Within DFT-LDA, chalcopyrite CuTlTe2 (remark: without LO-TO splitting) is found to have a highest-frequency Γ mode without LO–TO splitting of 201 cm⁻¹. CrCo2 (space group Immm, #71) was studied in GGA-PBEsol (remark: without LO-TO splitting), where its highest-frequency Γ mode without LO–TO splitting equals 270 cm⁻¹. barium metatantalate (space group P-31m, #162) was studied in r²SCAN (remark: without LO-TO splitting), where its highest-frequency Γ mode without LO–TO splitting equals 774 cm⁻¹. Within DFT-LDA, CsSnH (space group Ama2) (+0.75% shear strain between [010] and [100]) (remark: without LO-TO splitting) is found to have a highest-frequency Γ mode without LO–TO splitting of 1517 cm⁻¹. Au5Sn (space group R32, #155) was studied in HSE (remark: without LO-TO splitting), where its highest-frequency Γ mode without LO–TO splitting equals 131 cm⁻¹. MgAgZn (space group P-6m2) was studied in PET-MAD-S 1.6 (machine-learned potential) (remark: without LO-TO splitting), where its highest-frequency Γ mode without LO–TO splitting equals 202 cm⁻¹. Within r²SCAN, YHf2TaO8 (space group I-4m2, #119) (using the YGe2TaO8 cell parameters) (remark: without LO-TO splitting) is found to have a highest-frequency Γ mode without LO–TO splitting of 1075 cm⁻¹. Within r²SCAN, TiNiGe (space group Pnma, #62) (+1.5% biaxial (001) strain at constant perpendicular cell length) (remark: without LO-TO splitting) is found to have a highest-frequency Γ mode without LO–TO splitting of 294 cm⁻¹. Cd2OTe (space group I-42d, #122) was studied in GGA-PBEsol (remark: without LO-TO splitting), where its highest-frequency Γ mode without LO–TO splitting equals 407 cm⁻¹. CdZn4Se5 (space group I-4m2) was studied in GGA-PBEsol (remark: without LO-TO splitting), where its highest-frequency Γ mode without LO–TO splitting equals 234 cm⁻¹. Within r²SCAN, BiAlO2S (space group P4mm, #99) (remark: without LO-TO splitting) is found to have a highest-frequency Γ mode without LO–TO splitting of 574 cm⁻¹. V2Pd (space group P4/nmm, #129) (pressurized to 4 GPa) was studied in HSE (remark: doubtful: the k-mesh, or the interpolation on it, may be too coarse; without LO-TO splitting), where its highest-frequency Γ mode without LO–TO splitting equals 362 cm⁻¹. Within r²SCAN, AlB7N8 (space group P3m1, #156) (under biaxial strain of -1% in the (0001) plane) (remark: without LO-TO splitting) is found to have a highest-frequency Γ mode without LO–TO splitting of 1285 cm⁻¹. monoclinic zinc molybdenum oxide (uniaxial [001] strain of -1.5%) was studied in GGA-PBEsol (remark: without LO-TO splitting), where its highest-frequency Γ mode without LO–TO splitting equals 860 cm⁻¹. In the lab, unstrained ZnMoO4 (P2/c) shows a highest zone-centre phonon of 878 cm⁻¹ (powder, FT-Raman). SrCu5 (space group F-43m, #216) was studied in PET-OMAD-S (machine-learned potential) (remark: without LO-TO splitting), where its highest-frequency Γ mode without LO–TO splitting equals 261 cm⁻¹. α-TiAu was studied in vdW-DF3-opt2 (remark: without LO-TO splitting), where its highest-frequency Γ mode without LO–TO splitting equals 284 cm⁻¹. HfTiMnPt (space group P4mm, #99) was studied in PET-OMat-S (machine-learned potential) (remark: without LO-TO splitting), where its highest-frequency Γ mode without LO–TO splitting equals 299 cm⁻¹. Within HSE, Pb2Sn2SeTe3 (space group R3m, #160) (under biaxial strain of -1% in the (0001) plane) (remark: without LO-TO splitting) is found to have a highest-frequency Γ mode without LO–TO splitting of 146 cm⁻¹. Within SevenNet-l3i5 (machine-learned potential), Sc2O2Se (space group P-3m1, #164) (remark: without LO-TO splitting) is found to have a highest-frequency Γ mode without LO–TO splitting of 488 cm⁻¹. Co4Ti3Al (space group Im-3m, #229) was studied in GGA-PBEsol (remark: without LO-TO splitting), where its highest-frequency Γ mode without LO–TO splitting equals 344 cm⁻¹. Within GGA-PBEsol, ordered Al0.75In0.25Se (space group Pm-3m, #221) (+1.6% strain along [110], no Poisson relaxation) (remark: without LO-TO splitting) is found to have a highest-frequency Γ mode without LO–TO splitting of 185 cm⁻¹. Within GGA-PBEsol, Si2CN4 (space group Aea2, #41) (sheared by +0.75% between the [001] and [100] axes) (remark: without LO-TO splitting) is found to have a highest-frequency Γ mode without LO–TO splitting of 2307 cm⁻¹. Within MACE-MPA-0 (machine-learned potential), Pb2HgSnSe4 (space group P2/m) (remark: without LO-TO splitting) is found to have a highest-frequency Γ mode without LO–TO splitting of 136 cm⁻¹. MgMnCo2 (space group P4/mmm, #123) (under biaxial strain of -2.25% in the (001) plane) was studied in HSE03 (remark: doubtful: it relaxed to a cell whose proportions differ from the given one's by over 8%; without LO-TO splitting), where its highest-frequency Γ mode without LO–TO splitting equals 253 cm⁻¹. Sr2Au3Si (space group R-3m, #166) was studied in GGA-PBEsol (remark: without LO-TO splitting), where its highest-frequency Γ mode without LO–TO splitting equals 200 cm⁻¹. Within MACE-MPA-0 (machine-learned potential), Rh3CuTi4 (space group P4/mmm, #123) (remark: without LO-TO splitting) is found to have a highest-frequency Γ mode without LO–TO splitting of 268 cm⁻¹. Within GGA-PBEsol, KBiSTe (space group R3m, #160) (remark: without LO-TO splitting) is found to have a highest-frequency Γ mode without LO–TO splitting of 205 cm⁻¹. Lu10CuAu (space group I4/mmm, #139) (uniaxial [001] strain of +2.4%) was studied in GGA-PBEsol (remark: without LO-TO splitting), where its highest-frequency Γ mode without LO–TO splitting equals 120 cm⁻¹. Within PET-OMAD-S (machine-learned potential), CaMgAgAuCd (space group C2221) (remark: without LO-TO splitting) is found to have a highest-frequency Γ mode without LO–TO splitting of 242 cm⁻¹. Rb2BeO2 (space group Ibam) was studied in GGA-PBEsol (remark: without LO-TO splitting), where its highest-frequency Γ mode without LO–TO splitting equals 777 cm⁻¹. Within PET-OMAD-S (machine-learned potential), ordered In0.4Al0.6Sb (space group R3m, #160) (remark: without LO-TO splitting) is found to have a highest-frequency Γ mode without LO–TO splitting of 316 cm⁻¹. GaAl2NP2 (space group Cm) was studied in PET-MAD-S 1.6 (machine-learned potential) (remark: without LO-TO splitting), where its highest-frequency Γ mode without LO–TO splitting equals 639 cm⁻¹.